Computed values

## epsilon-iron oxyhydroxide (space group #31)
a learned potential, Reuss's bound at 300 K, on a structure that the potential relaxed and DFT didn't results
Reuss-averaged bulk modulus BR at room temperature (ML potential): 147.7 GPa
experiment: bulk modulus 142.8 GPa (powder, energy-dispersive XRD in a multi-anvil press)

## Pd3HgH (space group Pm-3m)
PET-OMAD, Reuss's bound at 300 K, on a structure that the potential relaxed and DFT didn't results
Reuss-averaged bulk modulus BR at room temperature (ML potential): 152.7 GPa

## In4Te3 (tetraindium tritelluride) (space group #220)
a learned potential, Reuss's bound at 300 K, on a structure that the potential relaxed and DFT didn't results
Reuss-averaged bulk modulus BR at room temperature (ML potential): 35.3 GPa

## layered LiCoO2 (space group R-3m)
a learned potential, Reuss's bound at 300 K, on a structure that the potential relaxed and DFT didn't results
Reuss-averaged bulk modulus BR at room temperature (ML potential): 148.2 GPa
experiment: bulk modulus 149 GPa

## ZrTa (space group #129)
PET-OMAD, Reuss's bound at 300 K (on a structure that the potential relaxed and DFT didn't) results
Reuss-averaged bulk modulus BR at room temperature (ML potential): 104 GPa

## Th2PtGe2 (space group #164)
PET-MAD, Reuss's bound at 300 K (on a structure that the potential relaxed and DFT didn't) results
Reuss-averaged bulk modulus BR at room temperature (ML potential): 98 GPa

## half-Heusler TaFeSb (space group F-43m)
PET-OMAD, Reuss's bound at 300 K (on a structure that the potential relaxed and DFT didn't) results
Reuss-averaged bulk modulus BR at room temperature (ML potential): 174 GPa

## Zr2CuSb3 (space group P-4m2)
a learned potential, Reuss's bound at 300 K, on a structure that the potential relaxed and DFT didn't results
Reuss-averaged bulk modulus BR at room temperature (ML potential): 99.9 GPa